DFT results

hexagonal AlCNbTi (No. 187), +3% uniaxial strain along [0001]
functional: DFT-PBEsol
lattice parameter a: 3.034 Å
unit-cell parameter c: 14.21 Å
mass density: 5.271 g/cm³
mean nearest-neighbour (NN) spacing: 2.319 Å
minimum first-shell distance around Al: 2.915 Å
d_max from Al to its first coordination shell: 3.034 Å

orthorhombic Ni3Pt5 (No. 35), +1% biaxial strain in the (100) plane
functional: DFT-PBE
net magnetization: 0.5 μB/atom

fluorite O2Pr (No. 225), at 8 GPa
functional: DFT (LDA)
DOS within ~0.2 eV of E_F: 2.627 states/eV per atom
mean Fermi speed: 0.431 10⁵ m/s
spin polarisation of the electronic states near the Fermi level: 100 %
maximum local spin moment: 1.113 μB
experimental value: O2Pr (Fm-3m) at ambient pressure: ordered moment = 0.6 μB (for Pr, low temperature, approximate value)

rhombohedral IrNi (No. 166)
functional: DFT-PBE
average volume per atom: 13 Å³ per atom

CsCl-type ruthenium monosilicide, +3% biaxial strain in the (110) plane
functional: vdW-DF-C09
energy relative to the unstrained structure: 26.89 meV/atom
half-trace of the in-plane stress tensor (compression negative): 11.03 GPa

monoclinic ordered Cs0.5K0.5GeBr3 (No. 6)
functional: PBE0@PBE
theoretical band-gap energy: 4.7 eV

orthorhombic manganese arsenide (MnAs) (No. 62)
functional: DFT (r2SCAN)
remark: doubtful: this method may have relaxed the cell to another structure than the given one
theoretical band-gap energy: 0.0 eV
experimental value: MnAs (P63/mmc): band gap = 0 eV (a metal, no gap)

tetragonal O6SW (No. 123)
functional: PET-OMAD-S (machine-learned potential)
shear modulus (VRH average): 130.3 GPa
E_Hill: 314.8 GPa
elastic tensor component C11: 519.5 GPa
elastic tensor component C12: 23.50 GPa
elastic tensor component C13: 0.12 GPa
elastic tensor component C33: 529.2 GPa

orthorhombic B7N8Sb (No. 38)
functional: rev-vdW-DF2
average volume per atom: 10 Å³ per atom

orthorhombic ordered SrBiO2Br0.5Cl0.5 (No. 38), -1.5% biaxial strain in the (001) plane
functional: DFT-PBE
theoretical band-gap energy: 3.3 eV

rhombohedral ordered LiTa0.5Nb0.5O3 (No. 148), +1% biaxial strain in the (10-10) plane
functional: DFT-PBE
energy relative to the unstrained structure: 1.874 meV/atom
half-trace of the in-plane stress tensor (compression negative): 3.087 GPa

ZrTi2O6 (C222)
functional: DFT-PBE
remark: without LO-TO splitting
highest Γ-point phonon frequency: 938 cm^-1